r2SCAN+rVV10 run on Be2MgN2 (P-3m1, trigonal) finished: volume = 7.5 Å³ per atom [observed: volume 7.70 Å³/atom (diffraction)]
VASP (PBEsol) run on 10^18 cm⁻³ Zn-doped CuGaS2 from growth at 400 °C, Cu share 1 and anion share 1 finished: acceptor level = 0.0851 eV, supersaturation = -0.360 eV
HSE06 run on ZrCu2Br6 (C2, monoclinic) finished: calculated band gap = 2.80 eV
vdW-DF-cx run on HfSe3 (hafnium triselenide) (P21/m, monoclinic) finished: volume = 22.8 Å³ per atom